First-principles data

Within HSE06@PBE, the (11-20) surface of MgZnO2 in R-3m (5.9 Å film) is found to have a computed smallest valence-to-conduction band gap at the same k-point of 2.846 eV. Measurements on MgZnO2 (alloy, P63mc) find a band gap of 4.5 eV (film).

Within HSE06+D3(BJ), the (110) surface plane of 3C-SiC in F$\bar{4}$3m (film thickness: 9.2 Å, termination: H) is found to have a computed smallest valence-to-conduction band gap at the same k-point of 2.979 eV. In experiments on bulk SiC (3C, F-43m), the smallest direct gap is 6.0 eV (298 K).

A sheet of BP in P63/mmc (5 layers) was studied in HSE, where its computed smallest valence-to-conduction band gap at the same k-point equals 0.375 eV. Measurements on BP (F-43m) find a smallest direct gap of 4.25 eV (film, photo- and electroreflectance).

Within HSE, ordered InP$_{0.5}$As$_{0.5}$ in R3m is found to have a computed smallest valence-to-conduction band gap at the same k-point of 0.595 eV.

W$_3$S$_5$Se in Cm was studied in PBE+D3(BJ), where its computed smallest valence-to-conduction band gap at the same k-point equals 1.714 eV.

Al5P4As in R3m was studied in LAK, where its computed smallest valence-to-conduction band gap at the same k-point equals 3.078 eV.

α-cristobalite SiO$_2$ in P4$_3$2$_1$2 was studied in GGA-PBE, where its computed smallest valence-to-conduction band gap at the same k-point equals 5.491 eV. In experiments on SiO2 (P42/mnm), the optical gap is 8.75 eV (single crystal, 290 K, optical absorption threshold).

Within GGA-PBEsol, the (11$\bar{2}$0) surface plane of ordered Sn$_{0.25}$Si$_{0.75}$ in P3m1 (film thickness: 4.0 Å, termination: H) is found to have a computed smallest valence-to-conduction band gap at the same k-point of 2.900 eV.

The (11$\bar{2}$0) surface plane of MgPbSSe in R3m (4.0 Å thick film) was studied in HSE, where its computed smallest valence-to-conduction band gap at the same k-point equals 3.474 eV.

The (110) surface of zinc-blende GaAs in F-43m (6.1 Å film) was studied in GGA-PBE, where its computed smallest valence-to-conduction band gap at the same k-point equals 0.968 eV. In the lab, bulk GaAs (F-43m) shows a band gap of 1.42 eV (298 K, direct).

Within HSE, PbSiAs2 in R3m (remark: doubtful: the gap is so narrow that the bands may be crossed or inverted) is found to have a computed smallest valence-to-conduction band gap at the same k-point of 0.693 eV.

Within PBE+D3(BJ), a free-standing 2D crystal of red HgI$_2$ (3-layer slab) is found to have a computed smallest valence-to-conduction band gap at the same k-point of 1.284 eV. In experiments on bulk HgI2 (P42/nmc), the band gap is 2.13 eV.

The (0001) surface plane of ilmenite-type MgTiO$_3$ (9.2 Å thick film) was studied in GGA-PBEsol, where its computed smallest valence-to-conduction band gap at the same k-point equals 3.718 eV. Experiment gives bulk MgTiO3 (geikielite, R-3) a band gap of 3.7 eV.

A free-standing 2D crystal of ordered WS$_{1.5}$Se$_{0.5}$ in Cm (1 monolayer) was studied in GGA-PBE, where its computed smallest valence-to-conduction band gap at the same k-point equals 1.858 eV.

The (100) surface plane of ordered Sc$_{0.75}$In$_{0.25}$N in I4/mmm (4.5 Å thick film) was studied in AM05, where its computed smallest valence-to-conduction band gap at the same k-point equals 1.437 eV.

Within LDA, the (10$\bar{1}$0) surface plane of ZnO (5.6 Å thick film) is found to have a computed smallest valence-to-conduction band gap at the same k-point of 1.290 eV. Experiment gives bulk ZnO (adamantine, P63mc) a band gap of 3.3 eV (300 K).

t-HfO$_2$ was studied in GGA-PBEsol, where its computed smallest valence-to-conduction band gap at the same k-point equals 4.655 eV. Experiment gives HfO2 (monoclinic, P21/c) a smallest direct gap of 5.61 eV (powder, 300 K, diffuse reflectance).

A sheet of PbSnI6 in R3 (2 layers) was studied in r²SCAN, where its computed smallest valence-to-conduction band gap at the same k-point equals 1.140 eV.

Within PW91, hexagonal Li$_3$Sb is found to have a computed smallest valence-to-conduction band gap at the same k-point of 1.836 eV. In experiments on Li3Sb (Fm-3m), the smallest direct gap is 3.1 eV (film, optical).

Within HSE06@PBE, ordered Ge$_{0.75}$Si$_{0.25}$ in P6$_3$mc (remark: doubtful: the step to a band edge, which was taken from another method's bands, may not hold here) is found to have a computed smallest valence-to-conduction band gap at the same k-point of 0.766 eV.

The (010) surface of In4GaAlN6 in Cm (10.2 Å film) was studied in GGA-PBEsol, where its computed smallest valence-to-conduction band gap at the same k-point equals 0.722 eV.

The (110) surface of AlN in F-43m (4.6 Å film) was studied in HSE, where its computed smallest valence-to-conduction band gap at the same k-point equals 3.400 eV. Measurements on AlN (F-43m) find a smallest direct gap of 5.93 eV (film, spectroscopic ellipsometry).

The (010) surface plane of ordered Ge$_{0.5}$Si$_{0.5}$O$_2$ in Cmmm (6.1 Å thick film) was studied in HSE06@PBE, where its computed smallest valence-to-conduction band gap at the same k-point equals 4.512 eV.

The (010) surface plane of beta-Ga$_2$Se$_3$ (18.0 Å thick film) was studied in GGA-PBE, where its computed smallest valence-to-conduction band gap at the same k-point equals 1.211 eV. In the lab, bulk Ga2Se3 (β, Cc) shows a band gap of 1.98 eV (300 K, electrical).